{"compound": "AuInSn3", "space_group": "Cc", "system": "-0.5% uniaxial strain along [001]", "method": "PBE", "average volume per atom [Å3/atom]": 26.1}
{"compound": "cubic Rb2SnCl6", "space_group": "Fm-3m", "system": "external pressure of 1 GPa", "method": "CHGNet 0.3.0 (machine-learned potential)", "lowest Γ-point phonon frequency excluding acoustic modes (imaginary reported as negative) [cm^-1]": 33.44}
{"compound": "monoclinic ordered Ta0.5Nb0.5Re", "space_group": "C2/m", "method": "PBEsol", "average volume per atom [Å3/atom]": 15.9}
{"compound": "rhombohedral LiRh3Fe2O8", "space_group": "R3m", "method": "PBE+U", "average volume per atom [Å3/atom]": 11.1}
{"compound": "trigonal LuCuNBr", "space_group": "P3m1", "method": "PBE", "average volume per atom [Å3/atom]": 18.8}
{"compound": "CrSi2", "space_group": "I4/mmm", "method": "PBE", "bulk elastic modulus [GPa]": 195, "measured": "CrSi2 (P6222): bulk modulus 172 GPa (single crystal)"}
{"compound": "CaCu5-type LaCo5", "method": "SevenNet-l3i5 (machine-learned potential)", "average volume per atom [Å3/atom]": 14.5, "measured": "volume 14.96 Å³/atom (diffraction)"}
{"compound": "cubic Zn4GeBr4", "space_group": "P-43m", "method": "PET-OMat-S (machine-learned potential)", "average volume per atom [Å3/atom]": 28.2}
{"compound": "t-Se", "system": "(0001) biaxial strain, ε = +1.6%", "method": "LDA", "average volume per atom [Å3/atom]": 23.6, "measured": "unstrained Se (P3121): volume 27.26 Å³/atom (diffraction)"}
{"compound": "AgAl5", "space_group": "C2/m", "method": "LDA (VWN)", "density of electronic states g(E) within roughly 0.2 eV on either side of the Fermi level [states/eV per atom]": 0.344}
{"compound": "trigonal ordered Ga0.75Al0.25N", "space_group": "P3m1", "system": "-0.75% uniaxial deformation along [0001]", "method": "PBE", "average volume per atom [Å3/atom]": 11.4}
{"compound": "orthorhombic Ta3Hf4ZrSi8", "space_group": "Pmm2", "method": "PET-OMat-S (machine-learned potential)", "lowest Γ-point phonon frequency excluding acoustic modes (imaginary reported as negative) [cm^-1]": -81.13}
{"compound": "HfTiO4", "space_group": "P-421m", "method": "AM05", "remark": "doubtful", "me* [mₑ]": 3.49}
{"compound": "monoclinic CaGa4O7", "space_group": "C2/c", "method": "PBE", "lattice parameter a [Å]": 13.29, "cell parameter along the b axis [Å]": 9.233, "c-axis lattice parameter [Å]": 5.688, "density ρ [g/cm3]": 4.237, "average nearest-neighbour interatomic distance [Å]": 1.891, "interaxial angle β in the conventional cell [deg]": 104.5}
{"compound": "rhombohedral ordered In0.6Ga0.4P0.4As0.6", "space_group": "R3m", "method": "PET-MAD-S 1.6 (machine-learned potential)", "average volume per atom [Å3/atom]": 25.1}
{"compound": "tetragonal BePb4SSe4", "space_group": "I4mm", "method": "rev-vdW-DF2", "harmonic mean of the directional hole effective masses [mₑ]": 0.388}